Calculated properties

Calculations on CrAsS (No. 31) with r2SCANh yield a r2SCANh band gap of 0.84 eV and a r²SCANh direct–fundamental gap difference of 0.32 eV.

Calculations on TlCrSn2S6 (P-31m) with r2SCANh yield a r2SCANh band gap of 1.84 eV and a r²SCANh direct–fundamental gap difference of 0.11 eV.

Calculations on AuCrGeS4 (No. 10) with r2SCANh yield a r2SCANh band gap of 1.17 eV and a r²SCANh direct–fundamental gap difference of 0.00 eV.

With r2SCANh, we obtain for CrOBr2 (No. 12) a r2SCANh band gap of 1.00 eV and a r²SCANh direct–fundamental gap difference of 0.04 eV.

With r2SCANh, we obtain for TlCrGeS4 (No. 6) a r2SCANh band gap of 1.12 eV and a r²SCANh direct–fundamental gap difference of 0.70 eV.

Calculations on Na2CrAs (No. 63) with r2SCANh yield a r2SCANh band gap of 0.94 eV and a r²SCANh direct–fundamental gap difference of 0.46 eV.

With r2SCANh, we obtain for LiCrSnSe4 (No. 10) a r2SCANh band gap of 1.17 eV and a r²SCANh direct–fundamental gap difference of 0.44 eV.

Calculations on chromium thiobromide (CrSBr) (No. 59) with r2SCANh yield a r2SCANh band gap of 1.73 eV and a r²SCANh direct–fundamental gap difference of 0.00 eV. In the lab, CrSBr (Pmmn) shows a band gap of 1.54 eV (FeOCl-type layered, scanning tunnelling spectroscopy).

Calculations on AuCrSeS (No. 160) with r2SCANh yield a r2SCANh band gap of 1.47 eV and a r²SCANh direct–fundamental gap difference of 0.79 eV.

With r2SCANh, we obtain for KMnSb (Cmcm) a r2SCANh band gap of 1.69 eV and a r²SCANh direct–fundamental gap difference of 0.00 eV.

Calculations on AgFeSe2 (No. 33) with r2SCANh yield a r2SCANh band gap of 1.40 eV and a r²SCANh direct–fundamental gap difference of 0.11 eV. When AgFeSe2 (phase not stated) is measured, the band gap is 0.3 eV.